Compound, Symmetry, experimental value, Functional, Remark, Result
CoS6F2, P-1, -, HSE06, -, ε_inf 4.40; refractive index 2.10; birefringence magnitude 0.357; reflectance R (hν < Eg) 0.126; optical polarizability 20.4 Å³ per formula unit
BaGd2O4, Fd-3m, -, r2SCAN and HSE06, -, ε_inf 3.55; ionic contribution to the dielectric constant 13.4; refractive index 1.89; birefringence magnitude 0.000; reflectance R (hν < Eg) 0.094; optical polarizability 14.1 Å³ per formula unit
KYGeS4, P21, -, r2SCAN and r2SCAN+rVV10, -, ε_inf 4.54; ionic contribution to the dielectric constant 4.84; refractive index 2.13; birefringence magnitude 0.291; reflectance R (hν < Eg) 0.130; optical polarizability 22.5 Å³ per formula unit
Y-211 (BaY2CuO5), -, -, r2SCAN and HSE06, -, ε_inf 4.18; ionic contribution to the dielectric constant 13.4; refractive index 2.04; birefringence magnitude 0.053; reflectance R (hν < Eg) 0.118; optical polarizability 15.1 Å³ per formula unit
KMgH9C2O10, P-1, "refractive index = 1.51 (triclinic, at 589 nm, middle principal value)", r2SCAN, has imaginary modes, ε_inf 2.29; refractive index 1.51; birefringence magnitude 0.126; reflectance R (hν < Eg) 0.042; optical polarizability 14.9 Å³ per formula unit; highest longitudinal-optic (LO) polar mode frequency 3573 1/cm
SrAlON, Pca2_1, -, r2SCAN, -, ε_inf 3.86; ionic contribution to the dielectric constant 8.93; refractive index 1.96; birefringence magnitude 0.048; reflectance R (hν < Eg) 0.106; optical polarizability 6.63 Å³ per formula unit
SiP2O7, P6_3/m, -, HSE06, -, ε_inf 2.47; refractive index 1.57; birefringence magnitude 0.003; reflectance R (hν < Eg) 0.049; optical polarizability 9.10 Å³ per formula unit
Bi3MoO7, C2, -, HSE06, -, ε_inf 6.30; refractive index 2.51; birefringence magnitude 0.155; reflectance R (hν < Eg) 0.185; optical polarizability 24.9 Å³ per formula unit
Sb2S3, C2/m, "Sb2S3 (Pnma): electronic permittivity = 9.5 (along c, 320 K, infrared reflectance); Sb2S3 (amorphous): refractive index = 3.148 (at 633 nm, ellipsometry); Sb2S3 (stibnite, Pnma): size of the birefringence = 0.61 (single crystal, at 610 nm, difference of two measured principal indices)", HSE06, -, ε_inf 8.92; refractive index 2.99; birefringence magnitude 1.028; reflectance R (hν < Eg) 0.248; optical polarizability 22.2 Å³ per formula unit
CsSnI3, P4/mbm, -, r2SCAN and r2SCAN+rVV10, -, ε_inf 7.42; refractive index 2.72; birefringence magnitude 0.306; reflectance R (hν < Eg) 0.214; optical polarizability 37.3 Å³ per formula unit; highest longitudinal-optic (LO) polar mode frequency 134 1/cm
Cu2Mn(AsO4)2, P-1, -, r2SCAN+U and HSE06, -, ε_inf 3.62; ionic contribution to the dielectric constant 13.8; refractive index 1.90; birefringence magnitude 0.077; reflectance R (hν < Eg) 0.097; optical polarizability 17.4 Å³ per formula unit
MgWO4, P2/c, "refractive index = 2.0478 (at 633 nm, middle principal value, prism coupler)", r2SCAN, -, ε_inf 3.84; ionic contribution to the dielectric constant 6.65; refractive index 1.96; birefringence magnitude 0.195; reflectance R (hν < Eg) 0.105; optical polarizability 8.49 Å³ per formula unit
Cu3NbSe3S, R3m, -, HSE06, -, ε_inf 6.07; refractive index 2.46; birefringence magnitude 0.033; reflectance R (hν < Eg) 0.179; optical polarizability 26.6 Å³ per formula unit
Mn2In2O7, Fd-3m, -, r2SCAN+U and HSE06, -, ε_inf 6.44; ionic contribution to the dielectric constant 13.8; refractive index 2.54; birefringence magnitude 0.000; reflectance R (hν < Eg) 0.189; optical polarizability 17.7 Å³ per formula unit
MnCr2TeO8, Cmmm, -, HSE06, -, ε_inf 5.61; refractive index 2.37; birefringence magnitude 0.297; reflectance R (hν < Eg) 0.165; optical polarizability 17.6 Å³ per formula unit
MgCdSeS, P3m1, -, HSE06, -, ε_inf 4.76; refractive index 2.18; birefringence magnitude 0.006; reflectance R (hν < Eg) 0.138; optical polarizability 13.5 Å³ per formula unit
LuAlO3, Imma, "LuAlO3 (Pnma): refractive index = 1.94 (single crystal, at 365 nm, Ce-activated)", r2SCAN, -, ε_inf 3.90; ionic contribution to the dielectric constant 25.2; refractive index 1.97; birefringence magnitude 0.060; reflectance R (hν < Eg) 0.107; optical polarizability 5.82 Å³ per formula unit
Co3FeSe4, Cm, -, HSE06, -, ε_inf 9.22; refractive index 3.04; birefringence magnitude 0.832; reflectance R (hν < Eg) 0.255; optical polarizability 29.4 Å³ per formula unit
Y2WO6, P2_12_12_1, -, r2SCAN, -, ε_inf 4.28; ionic contribution to the dielectric constant 19.3; refractive index 2.07; birefringence magnitude 0.002; reflectance R (hν < Eg) 0.121; optical polarizability 14.6 Å³ per formula unit
TlGaSe2, I4/mcm, "TlGaSe2 (C2/c): electronic permittivity = 7.84 (in the basal plane, 300 K, Wemple-DiDomenico fit to the visible and near-infrared index), refractive index = 2.9 (single crystal, at 633 nm, light polarisation listed as parallel, [001] acoustic wave)", r2SCAN and r2SCAN+rVV10, -, ε_inf 8.49; ionic contribution to the dielectric constant 22.0; refractive index 2.91; birefringence magnitude 0.171; reflectance R (hν < Eg) 0.239; optical polarizability 17.6 Å³ per formula unit
half-Heusler HfCoBi, -, -, r2SCAN, -, ε_inf 18.2; ionic contribution to the dielectric constant 8.35; refractive index 4.27; birefringence magnitude 0.000; reflectance R (hν < Eg) 0.385; optical polarizability 11.8 Å³ per formula unit
CaCoF4, I41/a, -, r2SCAN+U and HSE06, -, ε_inf 2.26; ionic contribution to the dielectric constant 14.2; refractive index 1.50; birefringence magnitude 0.002; reflectance R (hν < Eg) 0.040; optical polarizability 5.31 Å³ per formula unit
V3WSe8, Cm, -, r2SCAN+U+rVV10 and PBEsol+U, -, ε_inf 23.8; ionic contribution to the dielectric constant 0.18; refractive index 4.88; birefringence magnitude 2.994; reflectance R (hν < Eg) 0.435; optical polarizability 52.7 Å³ per formula unit
Sc2S3, Fddd, -, r2SCAN, -, ε_inf 7.12; ionic contribution to the dielectric constant 12.5; refractive index 2.67; birefringence magnitude 0.036; reflectance R (hν < Eg) 0.207; optical polarizability 17.1 Å³ per formula unit